Computed values

FePtPdNi in P2/m, +3% uniaxial strain along [100] by LDA → total magnetic moment per atom 1.06 μB per atom
Mg3Ti2O7 in Cmc21, +2.4% biaxial strain in the (001) plane by PET-MAD-S 1.6 (machine-learned potential) → total energy per atom referenced to zero strain 10.75 meV/atom, mean in-plane stress σ∥ (positive = tensile) 6.916 GPa
Ni by PBE → total magnetic moment per atom 0.66 μB per atom; vs lab value: saturation moment per atom = 0.606 μB (at absolute zero)
Li2ZrN2 in P-3m1, -1.5% uniaxial strain along [11-20] by PET-OMat-S+D3(BJ) (machine-learned potential) → V/N 9.7 Å³/atom
W4Se7Te in Cm by PET-OMat-S+D3(BJ) (machine-learned potential) → compression modulus 54 GPa
CdZnW2O8 in P2, +0.8% biaxial strain in the (100) plane by PBE → V/N 12.4 Å³/atom
Sc3GaN4 in P4/mmm by PBE → elastic stiffness c33 345.3 GPa, elastic stiffness c44 153.4 GPa, Poisson's ratio νH in the Hill approximation 0.211, polycrystalline longitudinal sound velocity 8.884 km/s, speed of sound (shear waves, polycrystal) 5.376 km/s, Debye temperature (elastic) 791.0 K
GeSc4Te7 in P-3m1 by rev-vdW-DF2 → V/N 29.2 Å³/atom
InF2, sheet by HSEsol → computed VBM–CBM gap 0.00 eV
TlSe in I4/mcm by PW91 (remark: doubtful) → near-Fermi-level density of states (DOS, window half-width ≈ 0.4 eV) 0.250 states/eV per atom
WZrS2Se2 in Pm by GFN1-xTB (tight binding) (remark: doubtful: it relaxed to a cell whose proportions differ from the given one's by over 8%; without LO-TO splitting) → highest-frequency Γ mode without LO–TO splitting 365 1/cm
Hf5CB4 in R-3m by PBE (remark: doubtful: it includes the strain energy of another functional's geometry) → formation enthalpy -0.53 eV per atom
tetragonal WSi2 in I4/mmm, +2.4% uniaxial strain along [110] by PET-OMAD-S (machine-learned potential) → total energy per atom referenced to zero strain 9.524 meV/atom, uniaxial stress (tension positive) 9.320 GPa
PdAg3 in P-6m2 by WC → V/N 16.2 Å³/atom
Al2SeS in R3m by PBE+D3(BJ) → average electron effective mass 0.47 m_0
Hf2Ti2CN3 in R-3m, on the lattice of Hf2Zr2CN3 by PBEsol → near-Fermi-level density of states (DOS, window half-width ≈ 0.2 eV) 0.354 states/eV per atom
Li5CdAg6Sn4 in Fmm2, -3% uniaxial strain along [001] by PBE → near-Fermi-level density of states (DOS, window half-width ≈ 0.4 eV) 0.275 states/eV per atom, total energy per atom referenced to zero strain 3.297 meV/atom, uniaxial stress (tension positive) -1.797 GPa
RuNiSi4 in R-3m by PET-OMat-S (machine-learned potential) → elastic stiffness c44 36.74 GPa
fcc Ti by LDA → V/N 16.1 Å³/atom; vs lab value: Ti (P63/mmc): volume = 17.66 Å³/atom (diffraction)
YInAlN3 in P2_1 by PBE → formation enthalpy -0.93 eV per atom
WSSe, 2D form by WC (remark: doubtful) → IP 5.82 eV
Ga6AlP3As4 in R3m by GFN1-xTB (tight binding) (remark: without LO-TO splitting) → highest-frequency Γ mode without LO–TO splitting 343 1/cm
Ba2TiSnO6 in Amm2, +1.6% uniaxial strain along [001] by PBEsol → V/N 13.7 Å³/atom
BaSrHf2O6 in Imm2 by PBEsol (remark: doubtful) → hole conductivity effective mass (directional harmonic mean) 2.304 m_0